DFT results

formula; symmetry; system; lab value; theory; calculated lowest direct bandgap [eV]
O6SnTa2; C2/m; -; -; r2SCAN+rVV10; 2.840
Pb2SSe(110) surface; I41/amd; 8.5 Å film; bulk PbS0.5Se0.5 (alloy, Fm-3m): band gap 0.33 eV (300 K); LAK; 1.720